| crystal | symmetry | case | theory | remark | result | measured |
|---|---|---|---|---|---|---|
| Zr₃NbO₈ | R-3m | - | SevenNet-0 (machine-learned potential) | - | formation energy -3.1 eV per atom | - |
| Co₂PdNi | Pmmm | - | DFT (PBE) | - | lattice constant a 2.588 Å; lattice constant b 3.638 Å; lattice constant c 5.162 Å; density 9.667 g/cm³; mean distance to the nearest neighbour 2.451 Å | - |
| Zn₂Al₃InSe₈ | C2 | - | DFT (PBE) | - | computed smallest direct gap 1.815 eV | - |
| InAgO | Cmme | - | PBE+D3 | - | volume 19 Å³ per atom | - |
| In₃GaSe₃S | P3m1 | -1% biaxial strain in the (0001) plane | rVV10 | doubtful: the gap is so narrow that the bands may be inverted | hole mass (harmonic mean over directions) 0.093 m_e | - |
| rock-salt TaC | Fm-3m | - | DFT-LDA | - | volume 11 Å³ per atom | volume = 11.04 Å³/atom (diffraction) |
| CsSnI2Br | P4/mmm | +2.4% biaxial strain in the (001) plane | DFT (PBE) | - | volume 49 Å³ per atom | - |
| Pb4SSe3 | Pmm2 | - | rev-vdW-DF2 | - | bulk modulus 49 GPa | - |